Calculated properties

RuRhAgTi (F-43m) / PBEsol / cell volume per atom 14.6 A^3/atom
ZnTe (zinc telluride) / PBEsol / Hill-averaged shear modulus G<sub>H</sub> 24.45 GPa / VRH Young's modulus 63.23 GPa / stiffness matrix element C11 72.09 GPa / stiffness matrix element C12 40.38 GPa / stiffness matrix element C44 32.69 GPa / highest Γ-point phonon frequency of the simulation cell 183.9 cm^-1 [observed: shear modulus = 23.5 GPa, Young's modulus = 60 GPa (polycrystal, 298 K), C11 = 71.1 GPa (298 K), C12 = 40.7 GPa (cubic), C44 = 31.15 GPa (cubic, single crystal, 298 K, constant E)]
villiaumite (FNa) / PBEsol / calculated direct band gap 6.117 eV [observed: band gap = 11.5 eV]
YGaN2 (I-42d) / PET-OMAD-S (machine-learned potential) (remark: doubtful: the cell is unstable against strain in DFT) / stiffness matrix element C11 359.6 GPa / stiffness matrix element C12 107.2 GPa / stiffness matrix element C13 103.3 GPa / stiffness matrix element C33 99.35 GPa / stiffness matrix element C44 68.55 GPa
ZnO (zinc oxide) (F-43m) / r2SCAN / calculated band gap 1.16 eV [observed: band gap = 3.27 eV (zinc blende)]
Föppl-structure LiO / PET-OMAD-S (machine-learned potential) / cell volume per atom 8.0 A^3/atom [observed: volume = 8.47 Å³/atom (diffraction)]
L21 AlHfNi<sub>2</sub> / PBEsol / bulk elastic modulus 175 GPa
B2 AgSc / PBEsol / λ<sub>ep</sub> 0.385 / conduction-electron mean free path at 300 K 4.933 nm